## zinc-blende cadmium selenide
r2SCAN results
volume: 28.9 Å³ per atom
expt.: CdSe (P63mc): volume = 28.05 Å³/atom (diffraction)

## Mn3Cr5Fe3Si5 (R3m)
MACE-MPA-0 (machine-learned potential) results
volume: 11.2 Å³ per atom

## Cu2O (cuprous oxide) (No. 224)
MACE-MPA-0 (machine-learned potential) results
volume: 13.2 Å³ per atom
expt.: volume = 12.96 Å³/atom (diffraction)

## Ca4IrPt (C2/c)
SevenNet-l3i5 (machine-learned potential) results
volume: 27.3 Å³ per atom

## RhO2 (Pa-3)
r2SCAN+D3(BJ)-ATM results
volume: 9.4 Å³ per atom

## Rh6Al2B (Fm-3m)
MACE-MPA-0 (machine-learned potential) results
volume: 13.6 Å³ per atom

## ordered In0.2Al0.8P0.6As0.4 (No. 44)
HSE06 results
volume: 22.4 Å³ per atom

## CuCrO4 (Cmcm)
MACE-MPA-0 (machine-learned potential) results
volume: 12.6 Å³ per atom